At the HSE06 level, Al2Li2Se3Te (space group No. 5) shows a calculated lowest direct bandgap of 3.519 eV. According to HSEsol, sodium bismuth titanate (NaBiTi$_{2}$O$_{6}$) (space group R3) has a calculated lowest direct bandgap of 3.965 eV. In the lab, NaBiTi2O6 (alloy, R3c) shows a band gap of 3.26 eV (diffuse reflectance).